Crystal  Symmetry  Case  experimental value  Functional  Remark  Result
orthorhombic copper gallium vanadium oxide Cu3Ga2VO6  Cmcm, no. 63  -  -  r2SCAN+U  the magnetic order is undecided  net moment 0.2 μB/atom
tetragonal Cu2HgSiTe4  I-42m, no. 121  temperature: 300  -  r2SCAN+rVV10  -  lattice thermal conductivity in its best direction at 300 K by the Boltzmann equation in r2SCAN 2.85 W/(m K); mean lattice thermal conductivity with one isotope of each element at 300 K by the Boltzmann equation in r2SCAN 2.64 W/(m K); share of the heat-carrying phonons' scattering that is by four-phonon collisions at 300 K by the Boltzmann equation in r2SCAN 22.4 %; free path beyond which half of the heat is carried at 300 K by the Boltzmann equation in r2SCAN 85.0 nm; lattice thermal conductivity along a at 300 K by the Boltzmann equation in r2SCAN 2.85 W/(m K); lattice thermal conductivity along b at 300 K by the Boltzmann equation in r2SCAN 2.85 W/(m K)
orthorhombic intermetallic DyThNi4  Pmmm, no. 47  -  -  r2SCAN  -  volume 17 Å³/atom
orthorhombic beryllium gallium oxide Be2Ga2O5  Ima2, no. 46  -  -  r2SCAN  -  hydrostatic piezoelectric coefficient 5.1 pC/N; least principal strain coefficient in a field along the polar axis -1.9 pC/N; largest piezoelectric shear coefficient 39.1 pC/N; largest coupling of a shear thickness vibration 30.1 %
tetragonal silver indium telluride AgIn5Te8  P-42m, no. 111  -  AgIn5Te8 (alloy, I-42m): band gap = 0.99 eV (UV-vis absorption)  HSE06  -  calculated least direct gap 1.09 eV
tetragonal rhodium tungsten oxide Rh2WO6  P42/mnm, no. 136  -  -  r2SCAN+U  -  electronic permittivity 10.44; lowest optical vibration 94 cm⁻¹; highest vibration at Γ, with the longitudinal shift 829 cm⁻¹; largest principal refractive index 3.36; largest principal Born charge of W 9.81 e
α-Bi2Ti4O11  -  -  optical gap = 3.24 eV (monoclinic, powder, UV-Vis diffuse reflectance)  HSE06  -  calculated band gap 3.6 eV
Ca4ZrN3  P21/m  wavelength: 633, thickness: 10  -  r2SCAN  -  mean absorption of a small sphere in water from 400 to 700 nm 15.2 μm² per μm³; mean absorption of a small sphere in water from 700 to 1350 nm 13.4 μm² per μm³; mean ε2 of the transitions between bands from 800 to 2500 nm 5.6